DFT results

| Crystal | Symmetry | Theory | Remark | Formation energy [eV per atom] | lab value |
|---|---|---|---|---|---|
| cubic AgNbO$_{3}$ (silver niobate) | Pm$\bar{3}$m, No. 221 | LDA | doubtful: it includes the strain energy of another functional's geometry | -2.12 | - |
| tetragonal Fe$_{2}$CoNi | P4/mmm, No. 123 | PBEsol | - | 0.04 | - |
| BaHf2O6Sr | No. 225 | PBEsol | doubtful: it includes the strain energy of another functional's geometry | -3.47 | - |
| stannite copper manganese tin sulfide | - | PBE | - | -0.46 | - |
| hexagonal TaMoCo$_{6}$ | P$\bar{6}$m2, No. 187 | PET-OMat-S (machine-learned potential) | - | -0.16 | - |
| hexagonal Gd$_{3}$Fe$_{11}$Si$_{4}$ | P6/mmm, No. 191 | PBE+U | - | -0.35 | - |
| Ba2GaVO6 | Pmm2 | WC | doubtful: it includes the strain energy of another functional's geometry | -2.71 | - |
| monoclinic TaPt$_{2}$S$_{6}$ | C2/m, No. 12 | r2SCAN+rVV10 | doubtful: it includes the strain energy of another functional's geometry | -0.68 | - |
| cubic aluminum phosphide | - | PET-OMat-S (machine-learned potential) | - | -0.63 | formation enthalpy -167 kJ/mol (zinc blende, 298 K) |
| triclinic ordered Hf$_{0.5}$Zr$_{0.5}$S$_{2}$ | P$\bar{1}$, No. 2 | rev-vdW-DF2 | doubtful: it relaxed to a cell whose proportions differ from the given one's by over 8% | -1.72 | - |
| PdNi3Si4 | Pm | PBEsol | doubtful: it includes the strain energy of another functional's geometry | -0.56 | - |
| Pb2SeTe | Pm | r²SCAN | - | -0.58 | - |
| tetragonal LaGaO$_{3}$ (lanthanum gallate) | I4/mcm, No. 140 | vdW-DF | - | -2.82 | - |
| monoclinic Sn$_{2}$TeO$_{5}$ | C2/c, No. 15 | SevenNet-0 (machine-learned potential) | - | -1.17 | - |
| wurtzite boron phosphide | - | PBEsol | - | -0.43 | BP (cubic, F-43m): formation enthalpy -29 kcal/mol (295 K, from violet phosphorus) |
| cubic YPtBi (yttrium platinum bismuthide) | F$\bar{4}$3m, No. 216 | SevenNet-0 (machine-learned potential) | - | -1.04 | - |
| orthorhombic V$_{2}$OTeI$_{2}$ | Pmm2, No. 25 | r²SCAN | doubtful: it includes the strain energy of another functional's geometry | -0.96 | - |
| Cd3SSeTe | P3m1 | SevenNet-0 (machine-learned potential) | - | -0.56 | - |
| C14 SrMg$_{2}$ | P6$_{3}$/mmc, No. 194 | r²SCAN | - | -0.11 | formation enthalpy -21.4 kJ/mol |
| trigonal ordered Sc$_{0.5}$Ga$_{0.5}$N | P$\bar{3}$m1, No. 164 | LDA | doubtful: it includes the strain energy of another functional's geometry | -1.52 | - |
| cubic lead hafnate | Pm$\bar{3}$m, No. 221 | PBEsol | - | -2.53 | - |
| monoclinic CaGa$_{2}$Al$_{2}$ | C2/m, No. 12 | PBEsol | - | -0.28 | - |
| trigonal LiTi$_{3}$Se$_{6}$ | P$\bar{3}$m1, No. 164 | PBE+D3(BJ) | - | -1.19 | - |
| monoclinic PtCoNi$_{2}$Si$_{4}$ | Pm, No. 6 | PBE | doubtful: it includes the strain energy of another functional's geometry | -0.54 | - |